First-principles data

Formula, Space group, Case, lab value, Method, Remark, Result
(010)-oriented RuNiGe2 surface, No. 31, 17.0-Å-thick slab, -, PBE, -, mean nearest-neighbor separation 2.421 angstrom; z_max − z_min of the slab's atomic positions 15.99 angstrom; minimum atomic pair distance r_min 2.394 angstrom
NbPtSSe3, No. 156, -, -, r²SCAN, -, electronic density of states near the Fermi level (within about 0.4 eV) 0.388 states/eV per atom
fcc Pt, -, -, "shear modulus 61 GPa (fcc, commercial purity), Young's modulus 165 GPa (fcc, 298 K, annealed), C11 346.7 GPa (fcc, 298 K), C12 250.7 GPa (fcc, 298 K), C44 76.5 GPa (fcc), Poisson's ratio 0.38 (fcc, commercial purity)", SevenNet-l3i5 (machine-learned potential), -, modulus of rigidity (Hill average) 56.77 GPa; E_VRH 158.2 GPa; elastic modulus C11 295.2 GPa; elastic modulus C12 224.1 GPa; elastic modulus C44 77.67 GPa; Voigt-Reuss-Hill Poisson ratio ν_VRH 0.394
ZrTi3O8, No. 3, "P replacing O (P_O) (site 3 of 4), 1 in every 16 substituted", -, PBEsol, -, a-axis length 4.595 angstrom; lattice parameter b 5.770 angstrom; length of lattice vector c 5.097 angstrom; average nearest-neighbor distance at the 3-coordinate dopant site 2.200 angstrom; volume change per atom 5.156 %
(001)-oriented W2Mo surface, No. 139, 9.4-Å-thick slab, -, BLYP, -, electron work function 3.26 eV
(10-11)-oriented GeSb2Se2Te2 surface, No. 166, 10.6-Å-thick slab, -, MACE-MPA-0 (machine-learned potential), -, surface formation energy 0.08 J/m²
calcite-type InBO3, -, -, "a = 4.823, c = 15.456 Å (calcite type)", r²SCAN, -, a-axis length 4.850 angstrom; length of lattice vector c 15.51 angstrom
W4MoSi10, No. 69, "Ti replacing W (Ti_W) (site 1 of 2), 1 in every 12 substituted", -, r²SCAN, doubtful: it includes the strain energy of another functional's geometry, energy of substitution -0.19 eV
AlGaP2, No. 8, -, -, WC, doubtful, m_e* 0.35 m₀
TiNbCN, P-1, "neutral Ti-on-Nb antisite, 32-atom cell", -, PBEsol, -, electronic density of states near the Fermi level (within about 0.4 eV) 0.346 states/eV per atom
MoCrS4, No. 187, "As replacing S (As_S) (next to 3 Cr), As doping level: 25%", -, vdW-DF-cx, "doubtful: the moment doesn't fit the electron count, so bands are partly filled on this k-mesh", theoretical energy gap between occupied and unoccupied states 0.000 eV
(001)-oriented pyrite CuS2 surface, -, 11.4-Å-thick slab, -, PBEsol, -, mean nearest-neighbor separation 2.154 angstrom; z_max − z_min of the slab's atomic positions 9.789 angstrom; minimum atomic pair distance r_min 2.038 angstrom
Mg3ZnF8, No. 71, -, -, r²SCAN, doubtful, directional harmonic mean hole mass ⟨1/m_h*⟩⁻¹ 2.182 m₀
(110)-oriented NbP surface, No. 109, 14.2-Å-thick slab, -, LDA, doubtful: it includes the strain energy of another functional's geometry, surface formation energy 2.61 J/m²
InB2P2As, I-4m2, "Te substituting for P, 1 in 10", -, PBEsol, -, electronic density of states near the Fermi level (within about 0.4 eV) 0.150 states/eV per atom
PtPdSi, No. 119, "neutral vacant Pd site (Va_Pd), 24-atom supercell", -, PBEsol, -, electronic density of states near the Fermi level (within about 0.4 eV) 0.393 states/eV per atom
Mg2Cu, Fddd, -, volume 18.22 Å³/atom (diffraction), r²SCAN, -, V/N 17.7 Å³ per atom
InGaAl2O6, No. 8, -, -, SevenNet-0+D3(BJ) (machine-learned potential), -, bulk modulus B 152 GPa
CeRuPO, No. 129, -, -, MACE-MPA-0 (machine-learned potential), -, V/N 16.1 Å³ per atom
Ga4TeSe3, P2/m, "sheet, 1 layer", -, PBE+D3(BJ), doubtful, E_vac − E_CBM 3.79 eV
(11-20)-oriented 1T-IrTe2 surface, -, 9.8-Å-thick slab, -, PBE, -, mean nearest-neighbor separation 2.604 angstrom; z_max − z_min of the slab's atomic positions 8.274 angstrom; minimum atomic pair distance r_min 2.569 angstrom
Ag3In, P-6m2, "(11-20) surface, 4.6 Å film", -, revPBE, -, theoretical energy gap 0.00 eV
SrHfTaNbO8, Cm, -, -, PBEsol, -, theoretical energy gap 3.06 eV
ZrTi4N5, Immm, "(001) surface, 22.7 Å film", -, r²SCAN, -, electron work function 2.86 eV
(11-20)-oriented GaAlN2 surface, No. 156, 7.9-Å-thick slab, -, LDA, doubtful: it includes the strain energy of another functional's geometry, surface formation energy 2.24 J/m²
B1 sodium fluoride, -, "cobalt at the sodium position, 1 in every 16 substituted", -, PBEsol, -, total spin moment per cell 2.074 μ_B; highest spin moment of any atom 1.887 μ_B
MoSSe, No. 186, -, -, r²SCAN, -, m_e* 0.55 m₀
stishovite (SiO2), P42/mnm, "(100) surface, 4.2 Å film", SiO2 (phase not stated): electron affinity 0.9 eV, PBE, -, E_vac − E_CBM 4.42 eV
HfN, No. 139, "neutral interstitial O (O_i), N-rich chemical potentials, 32 atoms per supercell, biaxial ε_∥ = +0.75% in (001)", -, PBE, doubtful, ΔE_f -0.43 eV
ZrTiSi2, No. 31, "Hf replacing Zr (Hf_Zr), Hf doping level: 25%", -, PBE, -, a-axis length 3.724 angstrom; lattice parameter b 6.756 angstrom; length of lattice vector c 5.175 angstrom; average nearest-neighbor distance at the 7-coordinate dopant site 2.767 angstrom; volume change per atom -0.488 %
(100)-oriented TiGeSi surface, No. 15, 8.5-Å-thick slab, -, PBE, -, electron work function 4.19 eV
InGaAl2S6, No. 146, -, -, PBEsol, -, m_e* 0.15 m₀